DFT results

GaCuHf₄C₂ (space group P6̄m2) was studied in SevenNet-0 (machine-learned potential) (remark: without LO-TO splitting), where its top optical phonon equals 514 cm⁻¹. Ag₂B₂SeTe₃ (space group C2) (+3% biaxial strain in the (001) plane, other dimensions held) was studied in DFT (PBEsol) (remark: without LO-TO splitting), where its top optical phonon equals 517 cm⁻¹. CV2 (space group P-3m1) (+3% uniaxial strain along [0001]) was studied in AM05 (remark: without LO-TO splitting), where its top optical phonon equals 697 cm⁻¹. In₂PtSc₃ (space group P4/mmm) was studied in MACE-MPA-0 (machine-learned potential) (remark: without LO-TO splitting), where its top optical phonon equals 211 cm⁻¹. CuNiSr₂ (space group R3m) was studied in MACE-MPA-0 (machine-learned potential) (remark: without LO-TO splitting), where its top optical phonon equals 183 cm⁻¹. Within r2SCAN meta-GGA, AlIn₂N₃ (space group Cmc2₁) (remark: without LO-TO splitting) is found to have a top optical phonon of 696 cm⁻¹. Within DFT (PBEsol), In₄NP₃ (space group Amm2) (remark: without LO-TO splitting) is found to have a top optical phonon of 445 cm⁻¹. Zn₄SbPN₆ (space group Cm) was studied in DFT (PBEsol) (remark: without LO-TO splitting), where its top optical phonon equals 891 cm⁻¹. Within DFT (PBEsol), Sc₂S₃ (space group R3̄) (at 0.5 GPa) (remark: without LO-TO splitting) is found to have a top optical phonon of 353 cm⁻¹. Within PET-MAD-S 1.6 (machine-learned potential), GaAl₈ (space group I4/mmm) (remark: without LO-TO splitting) is found to have a top optical phonon of 281 cm⁻¹. Within DFT (PBEsol), Tl₂MgSiS₄ (space group I4̄2m) (remark: without LO-TO splitting) is found to have a top optical phonon of 499 cm⁻¹. Ti₃GeN₂ (space group P6₃/mmc) was studied in DFT (PBEsol) (remark: without LO-TO splitting), where its top optical phonon equals 586 cm⁻¹. Within CHGNet 0.3.0 (machine-learned potential), EuMg₂As₂ (space group P3̄m1) (remark: without LO-TO splitting) is found to have a top optical phonon of 224 cm⁻¹. Pb₃Be₂S₃Se₂ (space group R3̄m) was studied in DFT (PBEsol) (remark: without LO-TO splitting), where its top optical phonon equals 349 cm⁻¹. LiLa2CuO2Se2 (space group P-4m2) was studied in DFT (PBEsol) (remark: without LO-TO splitting), where its top optical phonon equals 453 cm⁻¹. Cu₆ZrSc (space group P4/mmm) was studied in DFT (PBEsol) (remark: without LO-TO splitting), where its top optical phonon equals 237 cm⁻¹. Sn₂CdMgP₂As₂ (space group P1) was studied in DFT (PBEsol) (remark: without LO-TO splitting), where its top optical phonon equals 352 cm⁻¹. InGeTe (space group R3̄m) was studied in r²SCAN+rVV10 (remark: without LO-TO splitting), where its top optical phonon equals 256 cm⁻¹. In the lab, unstrained MoCaO4 (scheelite, I41/a) shows a highest zone-centre phonon of 880 cm⁻¹ (powder, Raman). powellite (MoCaO₄) (+1% biaxial strain in the (110) plane) was studied in MACE-MPA-0 (machine-learned potential) (remark: without LO-TO splitting), where its top optical phonon equals 836 cm⁻¹. BaO₃ (space group Aea2) was studied in optB88-vdW (remark: without LO-TO splitting), where its top optical phonon equals 840 cm⁻¹. GaNaAs (space group C2/m) (-3% biaxial strain in the (001) plane) was studied in B3LYP (remark: without LO-TO splitting), where its top optical phonon equals 274 cm⁻¹. Within DFT (PBEsol), PdScSi (space group P6̄2m) (remark: without LO-TO splitting) is found to have a top optical phonon of 357 cm⁻¹. When Si0.5Ge0.5 (diamond-type random alloy, Fd-3m) is measured, the highest zone-centre phonon is 490 cm⁻¹ (film, 300 K, Raman scattering). SiGe (space group P3m1) was studied in GFN1-xTB (tight binding) (remark: without LO-TO splitting), where its top optical phonon equals 377 cm⁻¹. Within PET-OMAD-S (machine-learned potential), PtB (space group P-3m1) (remark: without LO-TO splitting) is found to have a top optical phonon of 635 cm⁻¹. Ga₃InP₃Sb (space group R3m) (on the lattice of InAl3P3Sb) was studied in r2SCAN meta-GGA (remark: without LO-TO splitting), where its top optical phonon equals 362 cm⁻¹. Within MACE-MPA-0 (machine-learned potential), In₂BNP₂ (space group Cm) (-2.25% uniaxial strain along [001]) (remark: without LO-TO splitting) is found to have a top optical phonon of 657 cm⁻¹. Within HSE06 hybrid DFT, Sn₂Au₂Ba (space group I4/mmm) (remark: without LO-TO splitting) is found to have a top optical phonon of 135 cm⁻¹. Within DFT (PBEsol), Y2HfAs3 (space group P-3m1) (remark: without LO-TO splitting) is found to have a top optical phonon of 223 cm⁻¹. As measured, unstrained Ca3WO6 (P21/c) has a highest zone-centre phonon of 811 cm⁻¹ (powder, Raman). Ca3WO6 (space group P21/c) (+2.4% biaxial strain in the (100) plane) was studied in PET-OMat-S (machine-learned potential) (remark: without LO-TO splitting), where its top optical phonon equals 750 cm⁻¹. TlLi₂PO₄ (space group I4̄2m) was studied in r2SCAN meta-GGA (remark: without LO-TO splitting), where its top optical phonon equals 983 cm⁻¹. Within PET-OMAD-S (machine-learned potential), LuSi₂NbO₈ (space group I4̄m2) (remark: without LO-TO splitting) is found to have a top optical phonon of 1021 cm⁻¹. Within HSE06 hybrid DFT, NiPt₂Fe (space group P4/mmm) (remark: without LO-TO splitting) is found to have a top optical phonon of 246 cm⁻¹.